Simulation summary

Crystal, Space group, expt., Theory, Remark, Result
MgGeO₃, "R32, rhombohedral", "MgGeO3 (phase not stated): refractive index 1.741 (at 589 nm, least principal value)", G0W0+BSE, -, refractive index n at 589 nm with electron-hole interaction 1.882
Sn₃SiO₈, "C2, monoclinic", -, vdW-DF-C09, doubtful, reciprocal of the direction-averaged inverse hole effective mass 5.744 m_0
zircon-type VLuO₄, "I4₁/amd, tetragonal", highest zone-centre phonon 901 cm⁻¹ (Raman), DFT-HSE06, without LO-TO splitting, ω_max(Γ) 946 cm⁻¹
Zr₃HfSTe₇, "P3m1, trigonal", -, rVV10, -, mean density of states in a window of roughly ±0.4 eV centred on EF 0.348 states/eV per atom; arithmetic mean of the Voigt and Reuss shear moduli 18.38 GPa; Young's modulus (Voigt–Reuss–Hill average) 45.65 GPa; C11 73.88 GPa; C12 17.09 GPa; C13 14.76 GPa